First-principles data

At the r2SCAN level, orthorhombic BaSrPdAg (space group No. 38) (-2% biaxial strain parallel to (001)) shows a unit-cell edge length a of 4.677 angstrom, a b lattice parameter of 4.351 angstrom, a c-axis lattice parameter of 12.06 angstrom, a crystallographic density Dx of 5.942 g/cm3, a ⟨dNN⟩ of 3.076 angstrom and a shortest center-to-vertex distance in the Sr coordination polyhedron of 3.244 angstrom.
According to r2SCAN, tetragonal BaRh2GeAs (space group No. 107) has a unit-cell edge length a of 4.095 angstrom, a c-axis lattice parameter of 12.90 angstrom, a crystallographic density Dx of 7.534 g/cm3, a ⟨dNN⟩ of 2.634 angstrom, a shortest center-to-vertex distance in the Ba coordination polyhedron of 3.444 angstrom and a maximum distance from Ba to its first-shell neighbors of 4.095 angstrom.
At the r2SCAN level, GaN shows a unit-cell edge length a of 3.183 angstrom, a c-axis lattice parameter of 5.184 angstrom, a crystallographic density Dx of 6.114 g/cm3, a ⟨dNN⟩ of 1.946 angstrom and a d_min(Ga–any atom) of 1.946 angstrom. When it is measured, a = 3.19, c = 5.18 Å (2H) and the density is 6.1 g/cm³ (298 K).
At the r2SCAN+D3(BJ) level, hexagonal PtS2 (space group No. 186) (+1.6% biaxial strain parallel to (0001)) shows a unit-cell edge length a of 3.594 angstrom, a c-axis lattice parameter of 10.40 angstrom, a crystallographic density Dx of 7.404 g/cm3, a ⟨dNN⟩ of 2.398 angstrom, a shortest center-to-vertex distance in the S coordination polyhedron of 2.397 angstrom and a maximum distance from S to its first-shell neighbors of 2.399 angstrom. Experiment gives unstrained PtS2 (hexagonal, P-3m1) a density of 7.85 g/cm³ (298 K).
According to r2SCAN, pyrite-type GeO2 has a unit-cell edge length a of 4.694 angstrom, a crystallographic density Dx of 6.720 g/cm3 and a ⟨dNN⟩ of 1.918 angstrom. Experimentally, GeO2 (α, tetragonal, P42/mnm) has a density of 6.239 g/cm³ (293 K).
At the HSE06 level, InAlP2 (space group I-42d) shows a unit-cell edge length a of 5.686 angstrom, a c-axis lattice parameter of 11.32 angstrom, a crystallographic density Dx of 3.697 g/cm3, a ⟨dNN⟩ of 2.418 angstrom, a shortest center-to-vertex distance in the In coordination polyhedron of 2.549 angstrom and a maximum distance from In to its first-shell neighbors of 2.549 angstrom.
At the r2SCAN level, tetragonal Fe5NiGa2 (space group No. 139) shows a unit-cell edge length a of 5.040 angstrom, a c-axis lattice parameter of 7.541 angstrom, a crystallographic density Dx of 8.275 g/cm3, a ⟨dNN⟩ of 2.520 angstrom, a shortest center-to-vertex distance in the Ni coordination polyhedron of 2.520 angstrom and a maximum distance from Ni to its first-shell neighbors of 2.594 angstrom.
At the HSE06 level, tetragonal In2Ga2AlAs5 (space group No. 119) (-1.6% biaxial strain parallel to (001)) shows a unit-cell edge length a of 4.064 angstrom, a c-axis lattice parameter of 29.80 angstrom, a crystallographic density Dx of 5.200 g/cm3, a ⟨dNN⟩ of 2.492 angstrom, a shortest center-to-vertex distance in the Ga coordination polyhedron of 2.465 angstrom and a maximum distance from Ga to its first-shell neighbors of 2.473 angstrom.
According to r2SCAN, tetragonal GaAl4P2As3 (space group No. 119) has a unit-cell edge length a of 3.954 angstrom, a c-axis lattice parameter of 27.97 angstrom, a crystallographic density Dx of 3.526 g/cm3, a ⟨dNN⟩ of 2.416 angstrom, a shortest center-to-vertex distance in the Ga coordination polyhedron of 2.390 angstrom and a maximum distance from Ga to its first-shell neighbors of 2.390 angstrom.
At the r2SCAN level, Ti3ZnAl2 (space group Cmmm) shows a unit-cell edge length a of 3.945 angstrom, a b lattice parameter of 11.83 angstrom, a c-axis lattice parameter of 4.049 angstrom, a crystallographic density Dx of 4.620 g/cm3 and a ⟨dNN⟩ of 2.782 angstrom.
At the r2SCAN level, Pb6S5 (space group C2/m) (+2% biaxial strain in the (001) plane) shows a unit-cell edge length a of 7.324 angstrom, a b lattice parameter of 12.71 angstrom, a c-axis lattice parameter of 7.098 angstrom, a crystallographic density Dx of 7.516 g/cm3, a ⟨dNN⟩ of 2.958 angstrom and a shortest center-to-vertex distance in the S coordination polyhedron of 2.955 angstrom.
According to r2SCAN, tetragonal Sn2GeSi (space group No. 122) has a unit-cell edge length a of 6.072 angstrom, a c-axis lattice parameter of 12.14 angstrom, a crystallographic density Dx of 5.017 g/cm3, a ⟨dNN⟩ of 2.619 angstrom and a Ge–neighbour distance averaged over the 4 closest atoms of 2.650 angstrom.
According to r2SCAN, Ti2TaAl3 (space group Cmmm) has a unit-cell edge length a of 3.984 angstrom, a b lattice parameter of 11.91 angstrom, a c-axis lattice parameter of 4.087 angstrom, a crystallographic density Dx of 6.127 g/cm3 and a ⟨dNN⟩ of 2.805 angstrom.
At the r2SCAN level, tetragonal Ti4NiPd (space group No. 123) shows a unit-cell edge length a of 3.041 angstrom, a c-axis lattice parameter of 9.858 angstrom, a crystallographic density Dx of 6.496 g/cm3, a ⟨dNN⟩ of 2.672 angstrom and a Pd–neighbour distance averaged over the 14 closest atoms of 2.920 angstrom.
According to r2SCAN, BaMgAg (space group P4/nmm) has a unit-cell edge length a of 4.668 angstrom, a c-axis lattice parameter of 8.794 angstrom, a crystallographic density Dx of 4.671 g/cm3, a ⟨dNN⟩ of 3.099 angstrom and an Ag–neighbour distance averaged over the 4 closest atoms of 2.886 angstrom.
At the r2SCAN level, T′-La2CuO4 (+2% biaxial strain parallel to (110)) shows a unit-cell edge length a of 4.012 angstrom, a c-axis lattice parameter of 12.88 angstrom, a crystallographic density Dx of 6.498 g/cm3, a ⟨dNN⟩ of 2.225 angstrom, a shortest center-to-vertex distance in the Cu coordination polyhedron of 2.006 angstrom and a maximum distance from Cu to its first-shell neighbors of 2.006 angstrom. Experimentally, unstrained La2CuO4 (Cmce) has a density of 7.03 g/cm³ (single crystal, annealed in N2). Experimentally, unstrained La2CuO4 (tetragonal, I4/mmm) has a = 3.814, c = 13.15 Å (tetragonal approximation of orthorhombic structure).
At the r2SCAN level, anhydrite (CaSO4) (space group No. 63) (uniaxial [100] strain of -0.8%) shows a unit-cell edge length a of 6.950 angstrom, a b lattice parameter of 6.216 angstrom, a c-axis lattice parameter of 7.013 angstrom, a crystallographic density Dx of 2.985 g/cm3, a ⟨dNN⟩ of 1.624 angstrom and a shortest center-to-vertex distance in the S coordination polyhedron of 1.479 angstrom. Measurements on CaSO4 (Cmcm) find a = 6.993, b = 6.242, c = 7.001 Å (diffraction, on the paper's own axes). Measurements on unstrained CaSO4 (anhydrite, Cmcm) find a density of 2.963 g/cm³ (single crystal, 298 K).
According to r2SCAN, hexagonal AuRhO2 (space group No. 194) has a unit-cell edge length a of 3.099 angstrom, a c-axis lattice parameter of 12.25 angstrom, a crystallographic density Dx of 10.81 g/cm3 and a ⟨dNN⟩ of 2.053 angstrom.
At the r2SCAN level, TiNbGe2Si2 (space group F222) shows a unit-cell edge length a of 4.911 angstrom, a b lattice parameter of 8.517 angstrom, a c-axis lattice parameter of 8.688 angstrom, a crystallographic density Dx of 6.255 g/cm3 and a ⟨dNN⟩ of 2.577 angstrom.
At the r2SCAN level, orthorhombic Ba2CuO3 (space group No. 71) shows a unit-cell edge length a of 3.801 angstrom, a b lattice parameter of 4.117 angstrom, a c-axis lattice parameter of 13.05 angstrom, a crystallographic density Dx of 6.280 g/cm3, a ⟨dNN⟩ of 2.196 angstrom and a Cu–neighbour distance averaged over the 4 closest atoms of 1.987 angstrom.
At the r2SCAN level, KNa2PO3S (space group Cm) shows a unit-cell edge length a of 7.672 angstrom, a b lattice parameter of 7.903 angstrom, a c-axis lattice parameter of 5.481 angstrom, a crystallographic density Dx of 2.482 g/cm3, a ⟨dNN⟩ of 1.945 angstrom and a conventional-cell β of 127.9 degrees.
At the HSE06+D3 level, monoclinic Mg2BrI3 (space group No. 6) (uniaxial [010] strain of +1.5%) shows a unit-cell edge length a of 6.948 angstrom, a b lattice parameter of 4.145 angstrom, a c-axis lattice parameter of 7.018 angstrom, a crystallographic density Dx of 4.184 g/cm3, a ⟨dNN⟩ of 2.799 angstrom and a shortest center-to-vertex distance in the Mg coordination polyhedron of 2.690 angstrom.
At the r2SCAN level, Ca4AsP11 (space group P1) (+2% biaxial strain in the (100) plane) shows a unit-cell edge length a of 5.874 angstrom, a b lattice parameter of 7.969 angstrom, a c-axis lattice parameter of 8.512 angstrom, a crystallographic density Dx of 2.590 g/cm3, a ⟨dNN⟩ of 2.383 angstrom and a shortest center-to-vertex distance in the Ca coordination polyhedron of 2.898 angstrom.
According to r2SCAN, tetragonal Pd5SnSi (space group No. 123) has a unit-cell edge length a of 3.974 angstrom, a c-axis lattice parameter of 6.936 angstrom, a crystallographic density Dx of 10.29 g/cm3 and a ⟨dNN⟩ of 2.546 angstrom. Experiment gives it a = 3.95, c = 6.959 Å (cell quoted from ICSD entry 649621).
According to r2SCAN, tetragonal TiNbMoZn (space group No. 99) (uniaxial [001] strain of -3%) has a unit-cell edge length a of 3.287 angstrom, a c-axis lattice parameter of 5.845 angstrom, a crystallographic density Dx of 7.944 g/cm3, a ⟨dNN⟩ of 2.726 angstrom, a shortest center-to-vertex distance in the Mo coordination polyhedron of 2.727 angstrom and a maximum distance from Mo to its first-shell neighbors of 3.287 angstrom.
According to r2SCAN+D3(BJ), TiMoReS6 (space group Cm) (at 4.5 GPa) has a unit-cell edge length a of 14.72 angstrom, a b lattice parameter of 3.151 angstrom, a c-axis lattice parameter of 6.810 angstrom, a crystallographic density Dx of 5.801 g/cm3, a ⟨dNN⟩ of 2.370 angstrom and a shortest center-to-vertex distance in the Ti coordination polyhedron of 2.366 angstrom.
According to PBEsol, tetragonal La2SbO2 (space group No. 139) has a unit-cell edge length a of 4.006 angstrom, a c-axis lattice parameter of 13.86 angstrom, a crystallographic density Dx of 6.443 g/cm3 and a ⟨dNN⟩ of 2.600 angstrom. When it is measured, a = 4.067, c = 13.705 Å (anti-ThCr2Si2 type tetragonal, powder).
According to r2SCAN, β-NiMn (uniaxial [111] strain of +1.5%) has a unit-cell edge length a of 2.932 angstrom, a crystallographic density Dx of 7.486 g/cm3, a ⟨dNN⟩ of 2.529 angstrom, a shortest center-to-vertex distance in the Mn coordination polyhedron of 2.529 angstrom, a maximum distance from Mn to its first-shell neighbors of 2.569 angstrom and a mean lateral strain ε_lat of -0.259 %. As measured, unstrained NiMn (Pm-3m) has a = 2.98 Å (diffraction).
At the r2SCAN level, orthorhombic Nb6MoW3 (space group No. 38) shows a unit-cell edge length a of 4.580 angstrom, a b lattice parameter of 4.572 angstrom, a c-axis lattice parameter of 16.25 angstrom, a crystallographic density Dx of 11.76 g/cm3 and a ⟨dNN⟩ of 2.779 angstrom.
At the r2SCAN level, tetragonal Mn2GaGe (space group No. 107) shows a unit-cell edge length a of 2.877 angstrom, a c-axis lattice parameter of 15.27 angstrom, a crystallographic density Dx of 6.628 g/cm3 and a ⟨dNN⟩ of 2.566 angstrom.
According to r2SCAN+rVV10, CdI2-type GeI2 (space group No. 164) (+1.5% biaxial strain parallel to (0001)) has a unit-cell edge length a of 4.287 angstrom, a c-axis lattice parameter of 6.816 angstrom, a crystallographic density Dx of 4.995 g/cm3, a ⟨dNN⟩ of 3.014 angstrom, a shortest center-to-vertex distance in the Ge coordination polyhedron of 3.014 angstrom and a maximum distance from Ge to its first-shell neighbors of 3.014 angstrom. In experiments on unstrained GeI2 (hexagonal, P-3m1), a = 4.249, c = 6.833 Å (single crystal).
According to r2SCAN, tetragonal TlInTe2 (space group No. 140) (1.5 GPa) has a unit-cell edge length a of 8.466 angstrom, a c-axis lattice parameter of 7.192 angstrom, a crystallographic density Dx of 7.402 g/cm3, a ⟨dNN⟩ of 3.011 angstrom, a shortest center-to-vertex distance in the In coordination polyhedron of 2.819 angstrom and a maximum distance from In to its first-shell neighbors of 2.819 angstrom. Experimentally, TlInTe2 (I4/mcm) at ambient pressure has a = 8.478, c = 7.186 Å (diffraction).